Computed values

WC gives Mg3Y [Pm-3m, no. 221] a density of states within about 0.2 eV of the Fermi energy of 0.900 states/eV per atom and an average electron speed at the Fermi level of 4.377 10⁵ m/s.
MS2 gives FrRb2Ag3P2 [R-3m, no. 166] an electron effective mass of 0.30 m₀.
DFT (r2SCAN) predicts that WRu [Pm-3m, no. 221] has a density of states within about 0.2 eV of the Fermi energy of 1.102 states/eV per atom, an average electron speed at the Fermi level of 4.870 10⁵ m/s, a spin polarisation in the vicinity of the Fermi level of 32.68 % and a maximum site-projected spin moment of 0.756 Bohr magnetons.
SevenNet-0 (machine-learned potential) gives Al5Sb3As2 [Cm, no. 8] (+0.75% biaxial strain in the (001) plane) (remark: without LO-TO splitting) a highest-frequency Γ mode without LO–TO splitting of 308 1/cm.
DFT (r2SCAN) predicts that K2ThCu2S4 [C2/m, no. 12] (remark: doubtful) has a ⟨ε∞⟩ of 5.331 and a directionally averaged long-wavelength refractive index of 2.309.
hybrid DFT (HSE06) predicts that α-V2O5 [Pmmn, no. 59] (+1.5% uniaxial strain along [010]) (remark: doubtful: it relaxed to a cell whose proportions differ from the given one's by over 8%) has a computed smallest valence-to-conduction band gap at the same k-point of 4.077 eV, a strain energy Es of 1.015 meV per atom and a uniaxial stress (tension positive) of 1.594 GPa. When unstrained V2O5 (Pmmn) is measured, the smallest direct gap is 2.3 eV (powder, diffuse reflectance).
PET-MAD-S 1.6 (machine-learned potential) gives CsRhS2 [R-3m, no. 166] a volume of 22.4 Å^3/atom.
DFT (PBEsol) gives GaAlP2 [R-3m, no. 166] (+3% biaxial strain in the (0001) plane) a strain energy Es of 18.95 meV per atom and an average of the two in-plane principal stresses (tension taken as positive) of 4.794 GPa.
DFT (r2SCAN) predicts that MgZn3Te4 [Pm, no. 6] has a computed energy gap of 1.82 eV. When MgZn3Te4 (alloy, F-43m) is measured, the band gap is 2.4 eV (UV-vis-NIR transmittance).
hybrid DFT (HSE06) predicts that Sc2O2Se [P-3m1, no. 164] has a computed energy gap of 2.09 eV.
DFT (PBEsol) gives Na4AuBr3 [Cmmm] a volume of 26.1 Å^3/atom.
LDA+SOC predicts that Zr2NbAg [P4/mmm, no. 123] has a density of states within about 0.2 eV of the Fermi energy of 1.055 states/eV per atom and an average electron speed at the Fermi level of 3.261 10⁵ m/s.
mBEEF predicts that zircon-type HfSiO4 has an enthalpy of formation of -3.47 eV/atom. In experiments on it, the formation enthalpy is -2050.6 kJ/mol (hafnon (zircon structure), 298 K, drop solution calorimetry).
hybrid DFT (HSE06) gives RuSbAs [Pmn2_1, no. 31] a computed smallest valence-to-conduction band gap at the same k-point of 1.256 eV, a polycrystalline shear modulus in the Voigt-Reuss-Hill approximation of 107.9 GPa, an aggregate Young's modulus Y (VRH) of 261.9 GPa, a Poisson's ratio (Voigt–Reuss–Hill average) of 0.213, a longitudinal wave velocity of the polycrystalline aggregate of 5.803 km s⁻¹ and a polycrystalline transverse sound velocity of 3.502 km s⁻¹.
MACE-MPA-0 (machine-learned potential) predicts that HfIr2 [Cmmm] has a polycrystalline shear modulus in the Voigt-Reuss-Hill approximation of 111.6 GPa, an aggregate Young's modulus Y (VRH) of 288.3 GPa, a Poisson's ratio (Voigt–Reuss–Hill average) of 0.292, a longitudinal wave velocity of the polycrystalline aggregate of 4.455 km s⁻¹, a polycrystalline transverse sound velocity of 2.416 km s⁻¹ and a Debye temperature from elastic wave velocities of 316.6 K.
DFT (PBEsol) gives Hf2WN3 [I4/mmm] a volume of 10.9 Å^3/atom.